First-principles data

With DFT-PBEsol, we obtain for BaZrO3 in R-3 (remark: without LO-TO splitting) a highest Γ-point phonon frequency of 642 cm^-1. In the lab, BaZrO3 (cubic perovskite, Pm-3m) shows a highest zone-centre phonon of 520 cm⁻¹ (ceramic, IR spectroscopy).